Simulation summary

Compound, Symmetry, System, Theory, Remark, Result, observed
HfSn₂O₆ (hafnium tin oxide), P4₂/mnm, -, r2SCAN, -, shear modulus G 101 GPa; Young's modulus E 262 GPa, -
Te₂SeO₇, Pmn2₁, -, r²SCAN+D4, -, low-frequency dielectric constant 14.1, -
6H-barium ruthenate, -, -, r2SCAN, -, total magnetic moment per atom 0.40 μB/atom, "BaRuO3 (3C cubic perovskite, Pm-3m): saturation moment per atom = 0.16 μB"
BS (boron monosulfide), P6₃/mmc, -, HSE06+D3, -, theoretical electronic band gap 2.37 eV, "BS (rhombohedral layered r-BS, R-3m): band gap = 3.1 eV (powder, 300 K, UV-visible absorption spectroscopy)"
GdAgTi2O6, Pmc21, -, "HSE06, on the structure from r²SCAN", -, HSE06 electronic dielectric constant 5.39, -
Zr₂CN, Fd3̄m, -, PBEsol, -, K_0 253 GPa, -
VO(SO₄) (vanadium oxysulfate), P2₁/c, -, r2SCAN, -, maximum local magnetic moment 0.71 μB; magnetization 0.15 T; energy by which FM order is favored over the best competing order 1 meV per magnetic atom, -
Na₂In₂Bi₂Sb₅As, P2₁/m, -, r2SCAN, -, shear modulus G 12 GPa; Young's modulus E 31 GPa, -
NaCl-type magnesium telluride, -, -, r²SCANh, -, theoretical smallest valence-to-conduction band separation at the same k-point 3.36 eV; theoretical band gap with SOC 1.14 eV; ρ_calc 4.80 g/cm³; energy relative to competing phases 73 meV/atom, "MgTe (F-43m): band gap = 3.5 eV (quoted in the Experimental column of Table 1); MgTe (phase not stated): band gap = 3.6 eV; MgTe (wurtzite, P63mc): density = 3.85 g/cm³"
Ba₂GaNbO₆ (barium gallium niobium oxide), Fm3̄m, -, r2SCAN, -, ΔH_f -2.94 eV per atom, -
Zn10Si9As12P4Te4, I-4, -, r²SCANh, -, ΔH_f -0.32 eV per atom, -
Cs₂Zn₃Te₄ (cesium zinc telluride), Ibam, -, HSE06, -, theoretical smallest valence-to-conduction band separation at the same k-point 2.67 eV, -
ordered InSe₀.₇₅S₀.₂₅, P6₃mc, -, r²SCAN's bands fitted to HSE06's (with spin-orbit coupling), -, band gap used in the calculation (HSE06 with spin-orbit coupling) 1.25 eV, -
HfNbCN, P4/mmm, spin-orbit: if heavy, "Eliashberg theory (on r²SCAN's linear response, with PBEsol's spin-orbit correction)", -, "clean-limit coherence length (r2SCAN, with any SOC correction) 36 nm; superconducting gap variation across the Fermi surface (r2SCAN, SOC-corrected where applicable) 35 %; λ⟨ω²⟩ (r2SCAN, with any SOC correction) 1322 meV²", -
KAgIn₂Se₄ (potassium silver indium selenide), R3̄m, -, r²SCAN+rVV10, -, ΔH_f -0.77 eV per atom, -
stannite Cu2ZnSiTe4, I-42m, temperature: 300, Boltzmann equation in r²SCAN, -, "orientation-averaged phonon thermal conductivity at 300 K from r²SCAN Boltzmann transport calculations 8.60 W m-1 K-1; lattice thermal conductivity along the least conductive direction at 300 K (BTE, r2SCAN) 7.34 W m-1 K-1; lattice thermal conductivity anisotropy ratio κ_max/κ_min at 300 K (BTE, r2SCAN) 1.26; mean relative spectral width of the phonon modes at 300 K from Boltzmann transport theory at the r²SCAN level 1.01 %; wave-like tunneling fraction of the lattice thermal conductivity at 300 K from the Boltzmann transport equation with r2SCAN 1.03 %", -
BaCaSiO₃(CN₂), Cc, -, r2SCAN, -, ΔH_f -2.23 eV per atom, -
Ga₃(SeO₄)₂F₅, C2/c, -, HSE06, -, theoretical electronic band gap 5.40 eV, -
Zn₃Ta₂N₃ (zinc tantalum nitride), R3̄m, (101̄1) surface, r2SCAN, -, work function Φ 4.30 eV, -
Al₂Ti₅N₈H₂, P3̄m1, spin-orbit: if heavy, isotropic Eliashberg theory in r²SCAN, -, superconducting T_c within the isotropic approximation to Eliashberg theory 16.9 K, -
Pr₃Th₄N₇ (praseodymium thorium nitride), R3, -, r2SCAN, 4f moments left out, total magnetic moment per atom 0.00 μB/atom, -
KGeSb, R3̄m, -, "AMSET without the carriers' screening of phonons (r²SCAN's bands fitted to HSE06's, with spin-orbit coupling)", -, "relative contribution of polar optical phonons to electron scattering in the pure crystal at 300 K 90 %; AMSET n-type PF_best/PF_worst at 300 K and the optimal doping for the best axis 2.8; (S²σ)_max along the best-performing axis (n-type, T = 300 K, AMSET) 49.6 μW/(cm K²); electrical conductivity at an electron concentration of 10¹⁹ cm⁻³ and 300 K (AMSET) 301 S/cm; electron mobility at n = 10¹⁹ cm⁻³ and 300 K (AMSET) 188 cm² V⁻¹ s⁻¹", -
2H-tungsten telluride, -, "temperature: 600, bands: hse06, doping: 19", "Boltzmann transport with scattering in proportion to the density of states (r²SCAN's bands fitted to HSE06's, with spin-orbit coupling)", -, thermopower at n = 10¹⁹ cm⁻³ and T = 600 K with a scattering rate proportional to the density of states -425 uV/K; thermoelectric power for 10¹⁹ holes/cm³ at 600 K in the DOS scattering model 307 uV/K, -
Zn2AsSe, P-4m2, -, r2SCAN, -, K_0 63 GPa, -
HoScPd intermetallic, Pnma, (112) surface, r2SCAN, -, work function Φ 3.45 eV, -
NaSrCa₂Nb₄O₁₂, Pm, -, r2SCAN, -, shear modulus G 89 GPa; Young's modulus E 226 GPa, -
Rb2Er(SeO3)F3, R3m, -, DD-r²SCANH, 4f levels left out, theoretical electronic band gap 8.51 eV, -
PdPtSe2, Pmmm, (012) surface, r2SCAN, -, γ_surf 0.71 J m⁻², -
FeTi₄W₂Si₄N₁₃, P2₁/m, -, r2SCAN, -, volume per atom 10.1 Å3/atom, -
LuCl₃ (lutetium(III) chloride), R3̄c, -, r²SCAN0, -, ΔH_f -2.61 eV per atom, "LuCl3 (C2/m): formation enthalpy = -226 kcal/mol (298 K, critical evaluation of experiments)"
Na6Zn5Mo11N22, P3m1, -, PBEsol, -, ΔH_f -0.48 eV per atom, -
LiVO₂ (lithium vanadium oxide), C2/m, temperature: 300, Boltzmann equation in r²SCAN+U, -, "mean phonon Γ/ω (r2SCAN+U, 300 K) 2.8 %; coherence fraction κ_C/κ_L at 300 K (r2SCAN+U, BTE) 3.49 %", -